Compound  Space group  System  experimental value  Theory  Remark  Result
tetragonal LaOs2Cu2C  P4/mmm  -  -  r²SCAN  -  D(E) averaged from about 0.4 eV below to about 0.4 eV above EF 0.663 states/eV per atom
trigonal Mg2SeI2  P-3m1  atomically thin sheet, 3 ML  -  rVV10  -  calculated Eg^dir 2.704 eV
CsHg2GaSe4  I222  (100) surface, 13.3 Å film  -  HSE  -  electron affinity (EA) 3.2 eV
trigonal VSn2Se6  P-31m  atomically thin sheet, 1 layer thick  -  DFT-LDA  doubtful: the cells may differ in a second way, such as a distortion that only some of them made, so their differences needn't come from the stated change  D(E) averaged from about 0.2 eV below to about 0.2 eV above EF 0.511 states/eV per atom
tetragonal NaAlI4 (sodium aluminum iodide)  I-4  (100)-oriented surface, t_film = 17.8 Å  -  HISS+SOC  -  E_vac − E_VBM 7.4 eV
orthorhombic Ta2NbP  Cmcm  -  -  mBEEF  -  D(E) averaged from about 0.2 eV below to about 0.2 eV above EF 0.448 states/eV per atom
Ba2AuN  R-3m  -  -  GGA-PBEsol  without LO-TO splitting  maximum zone-center phonon frequency (no LO-TO splitting) 336 1/cm
tetragonal MgZn2Se3  I-4m2  -  -  GGA-PBEsol  -  elastic modulus C13 48.77 GPa; elastic modulus C33 79.36 GPa; elastic modulus C44 28.92 GPa; Poisson's ratio (Voigt–Reuss–Hill average) 0.330; polycrystalline longitudinal sound velocity 4.379 km s⁻¹; vt (polycrystal) 2.204 km s⁻¹
TaNiP  Pnma  (100) surface, 12.1 Å film  -  GGA-PBEsol  -  calculated band-gap energy 0.0 eV
rhombohedral Ba4SSe3  R-3m  neutral selenium-on-sulfur antisite, supercell of 32 atoms  -  HSE  -  calculated largest gap near EF 2.848 eV; calculated E_LUMO − E_HOMO 2.848 eV
RbTbZnTe3  Cmcm  -  -  GGA-PBEsol  not the ground state  largest single-site spin moment (m_max) 5.827 μ_B
hexagonal HfZr6In  P-6m2  -  -  r²SCAN  -  a-axis lattice constant 6.405 Å; c 5.158 Å
tetragonal KGdTe4  P4/nbm  (100)-oriented surface, t_film = 6.7 Å  -  HSE  -  calculated band-gap energy 1.6 eV
trigonal TiSn3S7Te  P3m1  selenium-on-sulfur substitution (site 2 of 7), substitution level 1/21  -  GGA-PBEsol  -  D(E) averaged from about 0.4 eV below to about 0.4 eV above EF 0.306 states/eV per atom
monoclinic MgAg5Ga6  C2/m  neutral magnesium-on-silver antisite (next to 6 Ag and 6 Ga), 36-atom supercell, referenced to the pure elements  -  r2SCAN+SOC  doubtful: it includes the strain energy of another functional's geometry  E_form -0.4 eV
trigonal Hg2SeTe  P3m1  -  -  r²SCAN  -  a-axis lattice constant 4.517 Å; c 22.13 Å
LaY2IrO7  Cmcm  -  -  r²SCAN  -  D_calc 7.042 g/cm3; average nearest-neighbour interatomic distance 2.089 Å; a-axis lattice constant 10.59 Å; unit-cell edge length b 7.401 Å; c 7.472 Å; average bond length from La to its 4 closest atoms 2.401 Å
monoclinic Sc4NS  C2/m  phosphorus-on-sulfur substitution, substitution level 1/6  -  GGA-PBEsol  -  substitution energy E_sub 1.1 eV
orthorhombic HfSnGe2O8  Imm2  (010)-oriented surface, t_film = 9.9 Å  -  HSE  -  electron affinity (EA) 4.7 eV
Ag2PbMnCl6  R-3  (10-10) surface, 7.7 Å film  -  HSE  -  calculated band-gap energy 4.3 eV
tetragonal W3Cr2  P4/mmm  (110)-oriented surface, t_film = 6.4 Å  -  r²SCAN  -  D(E) averaged from about 0.2 eV below to about 0.2 eV above EF 0.890 states/eV per atom
tetragonal FeBi2O6  P42/mnm  -  -  PBEsol+DMFT  -  max. long-lived d moment (PM state) 2.855 μ_B; largest instantaneous d-shell moment m_inst 3.150 μ_B
monoclinic Cd2ZnTe3  C2  -  -  GGA-PBEsol  -  bulk modulus B0 44 GPa
rhombohedral Ag3AsO4 (trisilver arsenate)  R3c  -  Ag3AsO4 (P-43n): band gap 1.55 eV (powder, diffuse reflectance)  HSE  doubtful  calculated band-gap energy 1.3 eV
cubic V6RhCu  Pm-3  neutral rhodium vacancy, supercell of 32 atoms  -  TM  -  D(E) averaged from about 0.4 eV below to about 0.4 eV above EF 1.187 states/eV per atom
CaCoGa4  Pmma  -  -  SG4  -  D(E) averaged from about 0.4 eV below to about 0.4 eV above EF 0.348 states/eV per atom
ZnSiO3  R3m  (11-20) surface, 7.8 Å film  -  rigid-ion Morse (force field)  -  surface energy σ 0.4 J/m2
orthorhombic HfTiSi4  Pmma  (110)-oriented surface, t_film = 7.6 Å  -  r²SCAN  -  D(E) averaged from about 0.2 eV below to about 0.2 eV above EF 0.377 states/eV per atom
monoclinic Ba2CaAl2P4  C2/m  -  -  r2SCAN+D4  -  calculated largest gap near EF 0.700 eV; calculated E_LUMO − E_HOMO 0.700 eV
monoclinic Ni3Al2AgCu9  Cm  -  -  EAM (force field)  -  bulk modulus B0 100 GPa
trigonal Zr4CN3  P-3m1  -  -  PET-OMat-S (machine-learned potential)  -  formation energy from the elements -1.5 eV/atom
Ag2Mo2O7  P-1  Mn substituting for Ag (5-fold site), 1 in 8  -  r2SCAN+rVV10  doubtful: it includes the strain energy of another functional's geometry  substitution energy E_sub -2.3 eV